We ran HSEsol+SOC on CeNi (R$\bar{3}$m) and found that its cell volume per atom is 17.2 Å3/atom.

We ran HISS on C$_{4}$H$_{14}$Cl$_{2}$CoN$_{2}$O$_{6}$ (P2$_{1}$/c) and found that its cell volume per atom is 10.8 Å3/atom. When it is measured, the volume is 9.65 Å³/atom (293 K, diffraction).

When GeH$_{8}$ (I$\bar{4}$m2) (at p = 1 GPa) is calculated with vdW-DF, the cell volume per atom is 11.5 Å3/atom.

We ran r2SCAN meta-GGA on Y$_{2}$ReRu$_{2}$ (Immm) and found that its cell volume per atom is 20.2 Å3/atom.

When BaGe$_{2}$ (P$\bar{3}$m1) is calculated with PET-OMAD-S (machine-learned potential), the cell volume per atom is 26.9 Å3/atom. As measured, BaGe2 (I41/amd) has a volume of 27.93 Å³/atom (diffraction).

We ran MACE-MPA-0 (machine-learned potential) on La$_{6}$AgAuO$_{12}$ (C2/m) (-4.5% (001) biaxial strain) and found that its cell volume per atom is 15.4 Å3/atom.

We ran rSCAN on InGa$_{3}$PSb$_{3}$ (Amm2) and found that its cell volume per atom is 28.0 Å3/atom.

We ran r2SCAN meta-GGA on NiVO$_{4}$ (C2/m) and found that its cell volume per atom is 10.9 Å3/atom.

We ran r2SCAN meta-GGA on MgSc$_{2}$Fe (P4/mmm) (-1% (001) biaxial strain) and found that its cell volume per atom is 19.1 Å3/atom.

We ran PET-OMat-S (machine-learned potential) on Sc$_{3}$FeN (Pm$\bar{3}$m) and found that its cell volume per atom is 16.8 Å3/atom.

We ran DFT (PBEsol) on HgCdSeTe (P3m1) and found that its cell volume per atom is 31.5 Å3/atom.

When MoTiTe$_{4}$ (P$\bar{6}$m2) is calculated with rev-vdW-DF2, the cell volume per atom is 26.1 Å3/atom.

When C18H4Cl4N4S4 (P-1) (at 2 GPa) is calculated with r2SCAN+D3(BJ), the cell volume per atom is 12.2 Å3/atom. Experimentally, C18H4Cl4N4S4 (P-1) at ambient pressure has a volume of 13.47 Å³/atom (93 K, diffraction).

When PtZn7Cd (Fmm2) is calculated with WC, the cell volume per atom is 14.3 Å3/atom.

When WCoRu3 (Cm) (+1% uniaxial strain along [001]) is calculated with r2SCAN meta-GGA, the cell volume per atom is 13.5 Å3/atom.

We ran DFT (PBEsol) on InBiSi$_{2}$O$_{7}$ (C2) and found that its cell volume per atom is 12.8 Å3/atom.

When Mn2PtAl3 (Pmmm) (spins up-down-up-down) is calculated with HISS (remark: doubtful: it relaxed to a cell whose proportions differ from the given one's by over 8%), the cell volume per atom is 15.0 Å3/atom.

When rutile GeO2 (P42/mnm) is calculated with DFT (PBEsol), the cell volume per atom is 9.4 Å3/atom. Experiment gives it a volume of 9.21 Å³/atom (diffraction).

When BaIrPb (P4/nmm) is calculated with DFT (PBEsol), the cell volume per atom is 28.4 Å3/atom.

We ran PET-OMat-S (machine-learned potential) on MnAl (Pm$\bar{3}$m) and found that its cell volume per atom is 12.7 Å3/atom.

We ran MACE-MPA-0 (machine-learned potential) on CsTlCl$_{3}$ (Pm$\bar{3}$m) and found that its cell volume per atom is 35.2 Å3/atom.

We ran HSE06+D3 on PtSeS (Pm) (Pm site ordering, fraction of unlike pairs = 46%) and found that its cell volume per atom is 20.5 Å3/atom.

When Rh$_{3}$Ni$_{3}$Ru$_{2}$Al$_{8}$ (P4/mmm) (-0.5% (001) biaxial strain) is calculated with HISS, the cell volume per atom is 12.4 Å3/atom.

We ran DFT (PBEsol) on LaCoNb$_{2}$O$_{7}$Br (P4/mmm) (-1.5% (001) biaxial strain) and found that its cell volume per atom is 14.4 Å3/atom.

When Pb3Hg2S4Se (I-4m2) is calculated with DFT-LDA, the cell volume per atom is 30.5 Å3/atom.

We ran PET-OMAD-S (machine-learned potential) on spinel ZnGa$_{2}$O$_{4}$ (Fd$\bar{3}$m) (+1.5% (001) biaxial strain) and found that its cell volume per atom is 10.5 Å3/atom.

When SO$_{2}$ (Aea2) is calculated with r2SCAN+D3(BJ) (remark: doubtful), the cell volume per atom is 16.9 Å3/atom. Measurements on SO2 (Aea2) find a volume of 18.45 Å³/atom (143 K, diffraction).

When C8H7BrS2 (P-1) is calculated with r2SCAN+D3(BJ), the cell volume per atom is 12.0 Å3/atom.

When GaAl4BP6 (Cm) (+2% uniaxial strain along [010]) is calculated with GFN1-xTB (tight binding), the cell volume per atom is 20.1 Å3/atom.

We ran DFT (PBEsol) on Sc$_{4}$P$_{2}$SbAsO$_{16}$ (Immm) and found that its cell volume per atom is 10.4 Å3/atom.

When La$_{2}$CoO$_{4}$ (Cmce) (spin-polarized, FM) is calculated with DFT (PBEsol), the cell volume per atom is 12.9 Å3/atom. Experimentally, La2CoO4 (Cmce) has a volume of 13.50 Å³/atom (diffraction).

We ran SevenNet-l3i5+D3(BJ) (machine-learned potential) on Rb3SbO4 (Imm2) and found that its cell volume per atom is 23.8 Å3/atom.